Simulation summary

According to r2SCAN+SOC, the neutral point defect Inᵢ in HfZr₆In (P4/mmm, #123) (32 atoms per supercell, pure elements as reference) (remark: doubtful: it includes the strain energy of another functional's geometry) has a ΔEf of 2.23 eV.
At the DFT-LDA level, a (100)-oriented Ca₂Ag₃In₂ surface (C2/m, #12) (5.1-Å-thick slab) shows an E_vac − EF of 3.13 eV.
At the Stillinger-Weber (force field) level, ordered ZnS₀.₂₅Se₀.₅Te₀.₂₅ (R3m, #160) shows an elastic stiffness constant C44 of 30.58 GPa, a Poisson's ratio (Hill) of 0.320, a polycrystalline longitudinal sound velocity of 5.185 km/s, an isotropic aggregate VS of 2.668 km/s and an elastic Debye temperature θD of 309.7 K.
According to PET-OMAD-S (machine-learned potential), CuBSSe (Cc, #9) has a cell volume per atom of 15.1 Å^3/atom.
At the HSE06 hybrid DFT level, a (001)-oriented CdAs₂ surface (P4₁2₁2, #92) (15.4-Å-thick slab) shows a surface energy of 0.31 J/m^2.
At the DFT (PBEsol) level, a (100)-oriented CdC₄N₂H₄Cl₂ surface (C2/m, #12) (11.5-Å-thick slab) shows an E_vac − E_CBM of 4.10 eV.
At the PET-OMAD-S (machine-learned potential) level, Sc4GaAlN2 (P-6m2) shows a bulk modulus K of 103 GPa.
At the r2SCAN meta-GGA level, Ba₃Ga₂Ge₂ (Immm, #71) shows an electronic density of states near the Fermi level (within about 0.4 eV) of 0.370 states/eV per atom.
According to DFT (PBEsol), a (112̄0)-oriented Mg₄RhPd₂Au surface (R3̄m, #166) (8.9-Å-thick slab) has an E_vac − EF of 4.20 eV.
At the r2SCAN-L level, the neutral point defect Va_Au (5-fold site) in Sr₂MgAu₃Ga₄ (P4̄m2, #115) (supercell of 30 atoms) shows an electronic density of states near the Fermi level (within about 0.4 eV) of 0.478 states/eV per atom.
According to PET-OMAD-S (machine-learned potential), Sr₂PdO₃ (Immm, #71) has a cell volume per atom of 14.7 Å^3/atom. Measurements on it find a volume of 15.10 Å³/atom (diffraction).
According to PBEsol+D3(BJ), a (100)-oriented Pb₂AuI₇ surface (P1̄, #2) (12.9-Å-thick slab) has an ionization potential of 5.65 eV.